Compound	Symmetry	Case	expt.	Method	Remark	Result
lithium permanganate	Cmcm, #63	-	volume = 12.27 Å³/atom (diffraction)	r2SCAN+rVV10	-	volume 11.5 Å³/atom
Ir₂Te₃	R-3c, #167	-	-	DFT-r2SCAN	-	bulk modulus 125 GPa
BaPdGe	P213	(520) surface	-	DFT-r2SCAN	-	surface energy 0.87 J/m2
SnGe₄	I4₁/a, #88	-	-	the study of doping limits (r2SCAN, against HSE06's band edges)	-	n-type doping limit below the conduction-band bottom -0.74 eV
Cs₃Rb(SO₄)Te	Pmc2₁, #26	-	-	DFT-HSE06	-	computed least direct gap 3.20 eV; density 3.97 g/cm³; energy above competing phases 8 meV/atom
InHf4N3	P63/mmc	-	-	DFT-r2SCAN	-	magnetic moment 0.00 μB/atom
Mn2Co2GeSi	P21/m	-	-	DFT-r2SCAN	-	shear modulus 78 GPa; Young's modulus 203 GPa
Ti₃Mo₂Tc₂	I4/mmm, #139	-	-	DFT-r2SCAN	-	shear modulus 66 GPa; Young's modulus 178 GPa
CdZn₂Sn₃N₆(11-22) surface	P31m, #157	-	-	r2SCAN+rVV10	-	surface energy 1.63 J/m2
CsHf3Sn2Bi3	P6/mmm	(0001) surface	-	r2SCAN+rVV10	-	work function 2.96 eV
Lu12Zr11PO41N	P1	-	-	DFT-r2SCAN	-	density 6.78 g/cm³; energy above competing phases 100 meV/atom; cohesive energy 7.24 eV/atom
Sr	Fm-3m	-	density = 2600 kg/m³ (α, fcc, 293 K), cohesive energy = 163.6 kJ/mol (standard enthalpy of atomization)	r2SCAN+rVV10	-	density 2.59 g/cm³; cohesive energy 1.94 eV/atom; states at Fermi level 0.689 per eV per atom
BeSiAs2	Pca21	-	-	DD-RSH-CAM with spin-orbit coupling	-	computed band gap 1.59 eV
Rh₃Ga₄(201) surface	P4/mmm, #123	-	-	r2SCAN+rVV10	-	surface energy 1.60 J/m2
Ca3CdO4	P4/mmm	-	-	r2SCAN+rVV10	-	bulk modulus 127 GPa
Cs₅LaBi₄Te₁₀	C2/m, #12	-	-	DFT-HSE06	-	computed band gap 1.69 eV
PaIrSi	F-43m, #216	-	-	DFT-r2SCAN	-	density 11.64 g/cm³; energy above competing phases 301 meV/atom; cohesive energy 6.76 eV/atom
Na₂PtAu₃	R-3m, #166	-	-	DFT-r2SCAN	-	density 11.79 g/cm³; energy above competing phases 11 meV/atom; cohesive energy 3.40 eV/atom; states at Fermi level 0.25 per eV per atom
Li5Mn11O24	C2/m	-	-	r2SCAN+U	the magnetic order is undecided	largest atomic moment 3.28 μB; magnetisation 0.73 T; lead of parallel spins over the best other order -2 meV per magnetic atom
Ga₂AlP₃(010) surface	Cc, #9	-	-	DFT-r2SCAN	-	surface energy 0.94 J/m2
RbSn₁₂Te₁₂I	R-3, #148	-	-	r2SCAN+rVV10	-	density 6.10 g/cm³; energy above competing phases 53 meV/atom; cohesive energy 3.18 eV/atom
NiBi₃	Pnma, #62	-	-	DFT-r2SCAN	-	volume 27.6 Å³/atom
OsGa₂(111) surface	Fddd, #70	-	-	DFT-r2SCAN	-	surface energy 1.74 J/m2
Li2ZnSiS4	Pmn21	-	-	r2SCAN+rVV10	-	shear modulus 22 GPa; Young's modulus 57 GPa
TlIn₂(BO₃)₃	P-3c1, #165	-	-	DD-r2SCANH with spin-orbit coupling	-	computed band gap 4.82 eV
NaTh₂Ga₂Ge₂N₂	R-3m, #166	-	-	r2SCAN+rVV10	-	shear modulus 27 GPa; Young's modulus 72 GPa
HfTa₂Co₂CuInSn₂(10-11) surface	P3m1, #156	NSP calculation	-	DFT-r2SCAN	may be polar	surface energy 2.03 J/m2
CoPt2Cu	R-3m	-	-	DFT-r2SCAN	-	largest atomic moment 2.12 μB; magnetisation 0.52 T; size of the spin polarisation at Fermi level 52 %; lead of parallel spins over the best other order 23 meV per magnetic atom
Be₄₉C₁₇N₁₀	R3m, #160	-	-	DFT-r2SCAN	-	density 2.53 g/cm³; energy above competing phases 54 meV/atom; cohesive energy 5.32 eV/atom; states at Fermi level 0.01 per eV per atom
NaAu₃TiTe₄	P-43m, #215	-	-	r2SCAN+rVV10	-	formation energy -0.42 eV/atom
Ti6Co8Be15	Fm-3m	-	-	DFT-r2SCAN	-	volume 10.4 Å³/atom
Cs₂Sb₂TeS₃	P-1, #2	-	-	r2SCAN+rVV10	-	magnetic moment 0.00 μB/atom